First-principles data

formula & space group & system & theory & result & experiment \\
\hline
SrCsP & P4/nmm, #129 & - & r²SCAN+rVV10 & formation energy -0.93 eV per atom & - \\
ScTa4C3F & P-3m1 & - & r²SCAN+D4 & volume 12.9 Å³ per atom & - \\
MnO & Pa$\bar{3}$, #205 & - & r²SCAN+U & density 4.89 g/cm³ & MnO (Fm-3m): density = 5.39 g/cm³ (single crystal, 298 K) \\
Yb$_{2}$CH$_{2}$ & P$\bar{3}$m1, #164 & - & the Hubbard-I limit (on PBEsol, with multiplets scaled to measurement) & charge-transfer energy from the filled bands to the 4f shell 2.1 eV; valence of the lanthanide in the Hubbard-I limit 3 & - \\
Mn2Co4BeSi & P4/mmm & - & DFT-PBE & density 7.48 g/cm³; energy above competing phases 11 meV/atom; cohesive energy 4.81 eV/atom; states at Fermi level 0.43 per eV per atom & - \\
ordered LaLuTe$_{0.5}$Se$_{2.5}$ & Cm, #8 & - & optB86b-vdW & volume 27.3 Å³ per atom & - \\
WRb$_{2}$I$_{2}$Br$_{4}$ & I4/mmm, #139 & - & a test of r²SCAN+U+rVV10's magnetic order (no splitting calculated) & mean altermagnetic splitting in HSE06 0.000 eV & - \\
Hg$_{5}$KBr$_{11}$ & C2/m, #12 & - & hybrid DFT (HSE06) & calculated band gap 3.21 eV & - \\
BaLu2F8 & C2/c & - & PBE0 & formation energy -4.16 eV per atom & - \\
Ba$_{2}$MnO$_{4}$H & P2$_{1}$, #4 & - & r²SCAN+rVV10 & magnetic moment 0.50 μB per atom & - \\
Co$_{3}$Se$_{2}$S & Pmmn, #59 & no spin & DFT (r2SCAN) & formation energy -0.23 eV per atom & - \\
GaNa$_{3}$P$_{2}$ & I$\bar{4}$2d, #122 & - & hybrid DFT (HSE06) & calculated band gap 1.70 eV & - \\